Calculated properties

- monoclinic GaAl5P2As4 (Cm, monoclinic), neutral As_P defect, 36-atom cell, chemical potentials of the pure elements: MACE-MPA-0 (machine-learned potential) defect formation energy 0.3 eV
- monoclinic Al4As3Sb(010) surface (Cm, monoclinic), slab thickness = 4.1 Å: DFT (r2SCAN) mean distance to the nearest neighbour 2.419 Å, distance between the film's outermost nuclei 3.113 Å, shortest distance between two atoms 2.384 Å
- trigonal SrZn2P2 (P-3m1, trigonal), Si_P defect, 1 out of 12: DFT (PBEsol) calculated widest gap near the Fermi level 0.497 eV, calculated gap between filled and empty levels 0.000 eV; vs experiment: SrZn2P2 (P-3m1): optical gap = 1.7 eV (an indirect gap, at an unstated temperature, from a diffuse-reflectance Tauc plot, on a powder)
- GaSe, neutral Ga_Se defect in a sheet, supercell of 36 atoms: DFT (r2SCAN) largest spin moment on one atom 0.133 μB
- orthorhombic PbSe (Cmcm, orthorhombic), nanosheet, 2 layers thick: HSE06@PBE calculated smallest direct gap 1.568 eV; vs experiment: bulk PbSe (rocksalt, Fm-3m): smallest direct gap = 0.29 eV (300 K)
- SnBiSbTe4, neutral Bi-on-Sn antisite in a sheet, 28-atom cell: DFT (PBEsol) calculated widest gap near the Fermi level 0.596 eV, calculated gap between filled and empty levels 0.000 eV
- InAlAsSb (P3m1), (11-20) surface, 6.4 Å film: DFT (PBEsol) (remark: doubtful: it includes the strain energy of another functional's geometry) surface energy 0.4 J/m2
- γ-TiAl(110) surface, slab thickness = 12.0 Å: DFT (r2SCAN) work function 4.1 eV
- W2MoS3Se3 (Cm), sheet, 1 layer: PBE+D3(BJ) energy of formation -0.7 eV/atom
- Cu3Au-type NaPb3: PET-OMAD-S (machine-learned potential) energy of formation -0.1 eV/atom
- orthorhombic ZrSnS4(110) surface (Imma, orthorhombic), slab thickness = 10.3 Å: DFT (PBEsol) electron affinity 5.1 eV
- monoclinic Nb2O5 (P21/m, monoclinic), nanosheet, thickness 1 layer: optB88-vdW electron affinity 6.9 eV; vs experiment: Nb2O5 (phase not stated): electron affinity = 4.25 eV
- Hf2ZrTi2N5 (I4/mmm), (110) surface, 4.4 Å film: DFT (PBEsol) surface energy 1.6 J/m2
- orthorhombic SnO (Pmn21, orthorhombic), nanosheet, thickness 1 layer: PBE+D3(BJ) electron affinity 2.8 eV; vs experiment: SnO (P4/nmm): electron affinity = 3.8 eV (printed film about 4 nm thick, UPS)
- Ga2Al2N3As (Cm), (010) surface, 6.8 Å film: DFT (PBE) mean distance to the nearest neighbour 1.934 Å, distance between the film's outermost nuclei 6.855 Å, shortest distance between two atoms 1.796 Å
- trigonal MgZnSe2 (P3m1, trigonal), Ga_Mg defect, with 11.1% gallium: DFT (r2SCAN) (remark: doubtful: the moment doesn't fit the electron count, so bands are partly filled on this k-mesh) calculated widest gap near the Fermi level 1.917 eV, calculated gap between filled and empty levels 0.000 eV
- rock-salt ScN(110) surface, slab thickness = 9.6 Å: DFT (PBE) ionization energy 3.4 eV
- tetragonal CaNi2Si2 (I4/mmm, tetragonal), neutral V_Ni defect, supercell of 25 atoms: DFT (PBE) density of states within about 0.4 eV of the Fermi level 0.587 states/eV per atom
- hexagonal MoSTe (P63mc, hexagonal), nanosheet, thickness 1 layer: HSE06@PBE calculated smallest direct gap 2.099 eV
- AuCd-type MoPt: PBE+SOC calculated band gap 0.0 eV
- orthorhombic Si2CSn (Pmn21, orthorhombic): DFT (PBE) hole mass (harmonic mean over directions) 0.215 m_e, shear modulus (Hill average) 70.22 GPa, Young's modulus (Hill average) 170.6 GPa, highest zone-centre vibration of the computed cell 713.1 cm⁻¹
- tetragonal AgCuSn (I4/mmm, tetragonal): DFT (r2SCAN) density of states within about 0.2 eV of the Fermi level 0.304 states/eV per atom
- C, N_C defect in a sheet, with 12.5% nitrogen: SCC-DFTB+LJ (tight binding) (remark: doubtful) net spin moment of the cell 0.000 μB, largest spin moment on one atom 0.000 μB
- SnGe (R-3m), (0001) surface, 21.5 Å film, hydrogen-capped: DFT (LDA) electron affinity 4.2 eV
- wurtzite CdTe (P63mc), (10-10) surface, 12.1 Å film: DFT (LDA) (remark: doubtful: it includes the strain energy of another functional's geometry) surface energy 0.3 J/m2
- GeSi2 (P3m1), neutral Ge vacancy (next to 4 Si), 36-atom cell, Ge-rich: DFT (LDA) defect formation energy 2.0 eV
- trigonal RhCo2(10-10) surface (P-3m1, trigonal), slab thickness = 4.5 Å: DFT (PBE) net moment 1.5 μB/atom
- AlB2-type ZrB2 (P6/mmm): DFT (LDA) volume 10 Å³/atom; vs experiment: volume = 10.18 Å³/atom (diffraction)
- monoclinic CuGaI4 (C2/m, monoclinic), nanosheet, thickness 1 layer: PET-OMat-S+D3(BJ) (machine-learned potential) cleavage energy 0.3 J/m2
- orthorhombic Zr2Sn2GeC3 (Cmm2, orthorhombic): DFT (PBE) volume 19 Å³/atom
- monoclinic Ta2W2Mo(010) surface (Cm, monoclinic), slab thickness = 9.0 Å: EAM (force field) surface energy 2.3 J/m2
- monoclinic Ga6P3SbAs2 (C2, monoclinic): PBE0 calculated band gap 1.9 eV